Calculated properties

Crystal & Space group & Case & Functional & Result & experiment \\
\hline
Al$_3$ScN$_4$ & No. 6 & silicon dopant on a nitrogen site (site 2 of 4), 6.25% Si-doped & PBE & net spin moment of the cell 0.999 μB; largest spin moment on one atom 0.200 μB & - \\
beta-MoB & Cmcm & - & CHGNet 0.3.0 (machine-learned potential) & volume 10 Å³/atom & MoB (I41/amd): volume = 10.23 Å³/atom (diffraction) \\
BiSb$_3$Te$_6$ & No. 6 & - & PBE+D3(BJ) & highest zone-centre vibration of the computed cell 165.5 cm⁻¹; energy of mixing from Bi2Te3 and Sb2Te3 in the R-3m structure 1.454 meV/atom & - \\
ICl$_3$F$_{12}$ & No. 8 & - & PET-MAD-S 1.6+D3(BJ) (machine-learned potential) & highest zone-centre vibration of the computed cell 736.4 cm⁻¹; energy of mixing from IF3 and ClF3 in the Cmc21 structure 8.796 meV/atom & - \\
Al$_3$AuHf$_2$ & No. 166 & - & PBE & density of states within about 0.4 eV of the Fermi level 0.618 states/eV per atom & - \\
Bi2OS2 & P4/nmm & sheet, 2 layers & PET-OMAD-S+D3(BJ) (machine-learned potential) & cleavage energy 0.9 J/m2 & - \\
GeSiO$_4$ & No. 65 & (0 1 0)-oriented surface, film 12.3 angstroms in thickness & PBEsol & ionization energy 7.8 eV & - \\
ZnLaSbO & - & (100)-cut slab, ~8 Å thick, indexed on the ordered crystal's axes & r2SCAN+D3(BJ) & electron affinity 2.3 eV & - \\